Measurements on LiNbO3 (R3c) find a refractive index of 2.2 (at 1060 nm, 298 K). Within HSE06+BSE, paraelectric LiNbO3 in No. 167 is found to have an EB of the lowest-lying direct exciton of 0.431 eV and a n_BSE(589 nm) of 2.532. CsZnInCl6 in P312 was studied in r2SCAN meta-GGA, where its conduction-band effective mass equals 0.79 m0. chalcopyrite CuBSe2 (6 GPa) was studied in HSE06 hybrid DFT, where its conduction-band effective mass equals 0.38 m0. URhGa5 in No. 123 was studied in GGA-PBEsol, where its mean atomic volume equals 17.3 Å³/atom. GeAsSe in No. 52 (biaxially strained by +2.25% in the (001) plane) was studied in r2SCAN+D3(BJ), where its elastic strain energy equals 7.322 meV atom⁻¹ and its direction-averaged in-plane stress σip (positive for tension) equals 2.017 GPa. Ni2CoAgIn2 in No. 38 was studied in r2SCAN meta-GGA, where its largest on-site spin moment equals 2.182 μB. In experiments on ScV0.5P0.5O4 (alloy, I41/amd) at ambient pressure, the band gap is 3.46 eV (295 K, diffuse reflectance). Sc2VPO8 in I-4m2 (at 1.5 GPa) was studied in HSE06 hybrid DFT, where its calculated energy band gap equals 4.54 eV. Within GGA-PBEsol, Bi2AlS4I in No. 12 (biaxially strained by -1% in the (001) plane) is found to have a mean atomic volume of 25.1 Å³/atom. W3S2Se2Te2 in No. 156 (P3m1 ordering, 8% unlike pairs) was studied in LAK (remark: doubtful: it includes the strain energy of another functional's geometry), where its configurational energy relative to the ordered P3m1 structure containing 0% unlike pairs equals -10.80 meV atom⁻¹. KIrS2 in No. 164 was studied in HISS, where its bulk modulus B equals 83 GPa. CaSeO3 in P21/c (-0.75% biaxial strain in the (010) plane) was studied in r2SCAN meta-GGA (remark: doubtful), where its hole effective mass (harmonic mean over directions) equals 3.687 m0. Within SG4, Mo2P in No. 140 is found to have a ΔEf of -0.45 eV/atom. BiInO3 in Pna21 (-1.6% uniaxial strain along [010]) was studied in r2SCAN meta-GGA (remark: doubtful), where its conduction-band effective mass equals 0.88 m0. Within r2SCAN meta-GGA, Sn3Si2 in No. 74 is found to have a ρ of 4.792 g/cm³, a mean nearest-neighbour distance of 2.586 Å, an a-axis length of 4.293 Å, a unit-cell parameter b of 4.322 Å, a unit-cell edge length c of 30.80 Å and a mean bond length between the Sn site and its 4 nearest neighbours of 2.699 Å. ScBN2 in C2/m was studied in GGA-PBEsol, where its near-Fermi-level density of states (DOS, window half-width ≈ 0.2 eV) equals 0.122 states/eV per atom. Within r2SCAN meta-GGA, Co3Mo2Al in No. 123 is found to have a single-crystal elastic constant C33 of 393.7 GPa, a single-crystal elastic constant C44 of 175.9 GPa, a νH of 0.262, a polycrystalline longitudinal elastic wave velocity vl of 7.008 km/s, a transverse sound velocity vt of the polycrystalline aggregate of 3.981 km/s and an elastic Debye temperature θD of 572.8 K.